First-principles data

Within PBE0@PBE, Hf3ZrO8 in P-4m2 (+1.6% biaxial strain in the (100) plane) is found to have a computed electronic band gap of 7.05 eV.

Au5Cu3Sn8 in #10 (+1% uniaxial deformation along [001]) was studied in DFT-PBEsol, where its maximum distance from Au to its first-shell neighbors equals 2.907 Å and its average lateral strain equals -0.283 %.

TlBiMo2O6 in #25 (under biaxial strain of +3% in the (100) plane) was studied in rev-vdW-DF2 (remark: doubtful), where its total energy per atom referenced to zero strain equals 21.61 meV atom⁻¹.

Heusler Co2MnGa in #225 was studied in DFT (LDA), where its density of electronic states g(E) within roughly 0.2 eV on either side of the Fermi level equals 0.514 states/eV per atom, its Fermi velocity averaged over the Fermi surface equals 1.882 10⁵ m/s, its spin polarization around the Fermi energy equals 83.36 %, its arithmetic mean of the Voigt and Reuss shear moduli equals 98.84 GPa, its VRH-averaged elastic modulus E equals 261.1 GPa and its C11 equals 302.1 GPa.

Within rSCAN, Ni2Cu3Al in Pm is found to have a density of electronic states g(E) within roughly 0.4 eV on either side of the Fermi level of 0.662 states/eV per atom, a spin polarization around the Fermi energy of -41.14 % and a maximum spin magnetic moment on a single atom of 0.569 μ_B.

MnNiC2O6 in #148 was studied in DFT-PBEsol, where its cell volume per atom equals 9.3 Å^3/atom.

Al5InSb6 in #157 (under biaxial strain of +2% in the (0001) plane) was studied in PET-OMat-S (machine-learned potential), where its total energy per atom referenced to zero strain equals 7.655 meV atom⁻¹ and its average in-plane stress (tensile positive) equals 1.931 GPa.

Within DFT-PBE, orthorhombic perovskite SrNbO3 is found to have an a of 5.732 Å, a lattice parameter b of 8.113 Å, a c-axis length of 5.735 Å, a theoretical density of 5.692 g/cm³, a mean nearest-neighbour (NN) spacing of 2.166 Å and a minimum first-shell coordination distance d_min of Sr of 2.682 Å. Measurements on it find a = 5.689 Å (orthorhombic perovskite, powder, a, setting, diffraction, on the paper's own axes).

BaPbZr2O6 in #123 was studied in GW (G0W0@PBE), where its computed electronic band gap equals 4.29 eV.

Within PBE0@PBE, GeSi2O6 in #21 (+2% strain along [001], no Poisson relaxation) is found to have a computed Eg^dir of 6.842 eV.

Ta3W3N4 in #99 (+2.25% uniaxial deformation along [001]) was studied in DFT-PBEsol, where its cell volume per atom equals 11.6 Å^3/atom.

Within DFT-PBE, CoCu in #65 (remark: doubtful: the run may have ended in a false, metastable or unconverged electronic or spin state) is found to have a density of electronic states g(E) within roughly 0.2 eV on either side of the Fermi level of 2.176 states/eV per atom, a Fermi velocity averaged over the Fermi surface of 1.737 10⁵ m/s and a maximum spin magnetic moment on a single atom of 0.000 μ_B.

Within DFT-PBEsol, AgPd2AuIn2 in #156 (under biaxial strain of -0.8% in the (11-20) plane) is found to have an εzz (z normal to the (11-20) plane) of 0.864 %.

BSb in P-6m2 was studied in rev-vdW-DF2, where its C44 equals 5.75 GPa.

Within GFN1-xTB (tight binding), ordered CoGe0.25Si0.75 in #146 (under biaxial strain of +3% in the (10-10) plane) is found to have a cell volume per atom of 12.0 Å^3/atom.

ThOs2B2 in #70 (under biaxial strain of +1.5% in the (010) plane) was studied in DFT-PBEsol, where its density of electronic states g(E) within roughly 0.2 eV on either side of the Fermi level equals 0.305 states/eV per atom, its total energy per atom referenced to zero strain equals 8.048 meV atom⁻¹ and its average in-plane stress (tensile positive) equals 5.665 GPa.

Within DFT-PBEsol, Ca2TiSnO6 in #225 is found to have a theoretical density of 4.679 g/cm³, a mean nearest-neighbour (NN) spacing of 2.100 Å, an a of 7.865 Å and a ⟨d⟩ from the Ca site to its 12 NNs of 2.781 Å.

PtIr2Al6 in Pmmm (+0.5% biaxial strain in the (001) plane) was studied in DFT-PBEsol, where its a equals 2.819 Å, its lattice parameter b equals 4.287 Å, its c-axis length equals 12.79 Å, its theoretical density equals 7.964 g/cm³, its mean nearest-neighbour (NN) spacing equals 2.551 Å and its minimum first-shell coordination distance d_min of Pt equals 2.565 Å.

AlGaAs2 in P3m1 (on the lattice of AlGaP2) was studied in RPBE, where its orientationally averaged effective hole mass (harmonic average) equals 0.230 m_0.

Within SevenNet-0 (machine-learned potential), WTaS3Se in P3m1 (remark: doubtful: it includes the strain energy of another functional's geometry) is found to have a formation energy from the elements of -0.84 eV per atom.

Pt2Si in #194 (6 GPa) was studied in PET-OMat-S (machine-learned potential), where its cell volume per atom equals 14.7 Å^3/atom. In the lab, Pt2Si (I4/mmm) at ambient pressure shows a volume of 15.49 Å³/atom (diffraction).

L12 Pd3Fe was studied in DFT-PBE, where its density of electronic states g(E) within roughly 0.2 eV on either side of the Fermi level equals 0.901 states/eV per atom, its Fermi velocity averaged over the Fermi surface equals 2.754 10⁵ m/s, its spin polarization around the Fermi energy equals -52.37 %, its arithmetic mean of the Voigt and Reuss shear moduli equals 67.61 GPa, its VRH-averaged elastic modulus E equals 179.0 GPa and its C11 equals 224.8 GPa. Experimentally, it has a C11 of 206 GPa (L12 ordered (Cu3Au type), 80 K).

Within DFT-PBEsol, ordered Sn0.5Ge0.5Te in #74 is found to have a formation energy from the elements of -0.17 eV per atom.

ScP in #194 was studied in MACE-MPA-0 (machine-learned potential), where its formation energy from the elements equals -1.45 eV per atom. As measured, ScP (Fm-3m) has a formation enthalpy of -343 kJ/mol (298 K, Knudsen effusion at 1767-2209 K).

Within CHGNet 0.3.0+D3(BJ) (machine-learned potential), ordered In0.5Al0.5N in #156 (+0.75% uniaxial deformation along [0001]) is found to have a total energy per atom referenced to zero strain of 0.416 meV atom⁻¹ and a σ (uniaxial, tension positive) of 1.290 GPa.

Within revTPSS, RhCuAl in #156 (9 GPa) is found to have a density of electronic states g(E) within roughly 0.2 eV on either side of the Fermi level of 0.431 states/eV per atom and a Fermi velocity averaged over the Fermi surface of 5.802 10⁵ m/s.

Within DFT-PBE, Ca2ZrTiO6 in #123 is found to have a theoretical density of 4.018 g/cm³, a mean nearest-neighbour (NN) spacing of 2.126 Å, an a of 4.035 Å, a c-axis length of 8.002 Å and a ⟨d⟩ from the Ca site to its 12 NNs of 2.847 Å.

Within rigid-ion Morse (force field), perovskite CaTiO3 in #62 (under biaxial strain of +2% in the (001) plane) is found to have a cell volume per atom of 11.5 Å^3/atom. Experiment gives unstrained CaTiO3 (Pnma) a volume of 11.17 Å³/atom (298 K, diffraction).

delafossite PrCuO2 (+2% strain along [1-100], no Poisson relaxation) was studied in DFT-PBE (remark: doubtful: the cells may be in different spin or electronic states, so their differences needn't come from the stated change), where its density of electronic states g(E) within roughly 0.2 eV on either side of the Fermi level equals 1.113 states/eV per atom, its Fermi velocity averaged over the Fermi surface equals 0.585 10⁵ m/s and its total energy per atom referenced to zero strain equals 1.457 meV atom⁻¹.

Within PET-OMat-S (machine-learned potential), In7N2P3As2 in Imm2 is found to have a cell volume per atom of 23.9 Å^3/atom.

ordered In0.5Ga0.5S in #160 (at the lattice parameters of InGaSe2) was studied in PBE+D3(BJ), where its C33 equals 6.29 GPa, its C44 equals 5.57 GPa and its Hill-averaged Poisson ratio equals 0.127.

Within PET-MAD-S 1.6 (machine-learned potential), Hf4TiC2N3 in #160 (+1.5% uniaxial deformation along [0001]) is found to have a cell volume per atom of 11.7 Å^3/atom.